Simulation summary

[optB86b-vdW] A15 Fe in Pm-3n: net magnetic moment = 2.3 μB/atom; vs observed: Fe (Im-3m): saturation moment per atom 2.22 μB (ground state)
[r2SCAN] monoclinic Ca₂CuN₂ in No. 12: volume = 16 Å³/atom
[PBEsol] rhombohedral Ge₃C in No. 160, -2.25% strain applied along the [11-20] axis: volume = 17 Å³/atom
[LDA] rhombohedral CsBrCl₂ in No. 166: formation energy = -1.4 eV/atom
[r2SCAN] wurtzite CdSe, +0.75% strain applied along the [11-20] axis (remark: doubtful): static dielectric constant = 10; vs observed: unstrained CdSe (P63mc): static permittivity 10.2 (300 K, for longitudinal acoustic mode)
[PBEsol] VRuIr6 in P4/mmm: formation energy = -0.2 eV/atom
[PBEsol] orthorhombic TaNbP₂O₁₀ in No. 38: volume = 13 Å³/atom
[PBEsol] orthorhombic FrCs₃Br₄ in No. 65, -1.5% biaxial strain parallel to (010): volume = 46 Å³/atom
[PBEsol] monoclinic BaSr₂CaTe₄ in No. 10: static dielectric constant = 13
[HSE06] Rb4SeTe in R-3m, -1.2% biaxial strain in the (11-20) plane: computed band gap = 2.6 eV
[PBEsol] rhombohedral Cd₃Hg₂Se₅ in No. 160, -1% biaxial strain parallel to (10-10): energy relative to the unstrained cell = 1.187 meV/atom, mean in-plane stress, positive in tension = -0.678 GPa
[r2SCAN] Cd4ZnSeTe4 in R3m: formation energy = -0.6 eV/atom
[SCAN] rhombohedral MgZnO₂ in No. 160, -4.5% strain applied along the [11-20] axis: computed smallest direct gap = 2.059 eV; vs observed: MgZnO2 (alloy, P63mc): band gap 4.5 eV (film)
[HSE06+D3] SbSeCl in C2/m, +3% biaxial strain in the (100) plane: longest distance from Se to its first shell of neighbours = 2.789 Å
[r2SCAN] monoclinic AlInF₄ in No. 15: lowest optical phonon at the zone centre (negative if imaginary) = -36.87 cm⁻¹
[r2SCAN] orthorhombic BaCuO₂ in No. 63: formation energy = -1.8 eV/atom
[HSE06] RhNiAl2 in Cmmm (remark: doubtful: it relaxed to a cell whose proportions differ from the given one's by over 8%): computed band gap = 0.0 eV
[r2SCAN] rhombohedral Ti₃Mo₂Si₂C₇ in No. 160: formation energy = -0.1 eV/atom
[PET-OMat-S (machine-learned potential)] Ta2InC in R3m: formation energy = -0.4 eV/atom
[HSE06] YFe2P2 in I4/mmm: formation energy = -0.6 eV/atom
[WC] tetragonal TiAu₂ in No. 139: net magnetic moment = 0.1 μB/atom
[PBEsol+DMFT] cubic AlVO₄ in No. 227: largest lasting moment of a d shell in the paramagnet = 0.000 μB, largest instantaneous moment of a d shell = 1.471 μB
[HSE06] tetragonal Pt₅InGa in No. 123 (remark: doubtful: it includes the strain energy of another functional's geometry): formation energy = -0.5 eV/atom
[PBEsol] rhombohedral Sc₂ZnGeO₆ in No. 146: computed smallest direct gap = 3.487 eV